ordered In0.75Al0.25P in I-42m, no. 121, (100) in-plane biaxial strain of -1.6%
functional: DFT-HSE06
calculated bandgap energy: 2.03 eV
observed: In0.75Al0.25P (alloy, P63mc): band gap 2.05 eV (nanostructure, 300 K, cathodoluminescence)